formula  space group  functional  result  experiment
Sc4Cu3Ag  P4/mmm  DFT (r2SCAN)  second-order elastic constant C11 136 GPa; second-order elastic constant C12 71.7 GPa; second-order elastic constant C13 72.9 GPa; second-order elastic constant C33 136 GPa; second-order elastic constant C44 51.4 GPa; second-order elastic constant C66 47.3 GPa  -
Ba2OTe  Cmcm  r²SCAN+rVV10  splitting of the top two valence bands 0.37 eV  -
Ba2BiGaO6  Fm-3m  DFT (r2SCAN)  DOS at EF with SOC 0.03 per eV per atom  -
RuRh4Pt4  I4/mmm  DFT (r2SCAN)  E_f 0.0 eV per atom  -
KAlGe3O8  Cm  DFT (r2SCAN)  Ge 4p orbital occupancy per atom 1.0; VBM-referenced center of mass of the occupied Ge 4p partial DOS -4.66 eV; O 2p orbital occupancy per atom 5.0; VBM-referenced center of mass of the occupied O 2p partial DOS -2.71 eV  -
ordered MgHf0.5Zr0.5  P4mm  DFT (r2SCAN)  interband imaginary permittivity ε″ at 0.5 eV 23; interband imaginary permittivity ε″ at 0.75 eV 39; interband imaginary permittivity ε″ at 1 eV 43; interband imaginary permittivity ε″ at 1.25 eV 36; interband imaginary permittivity ε″ at 1.5 eV 37; interband imaginary permittivity ε″ at 2 eV 29  -
NiTa2O6  Pbcn  r²SCAN+U  cell volume per atom 11 A^3/atom  NiTa2O6 (P42/mnm): volume = 11.33 Å³/atom (diffraction)
La2Rh2PtSi3  Amm2  DFT (r2SCAN)  ρλ product along the least favorable axis 25.2 ×10⁻¹⁶ Ω m²  -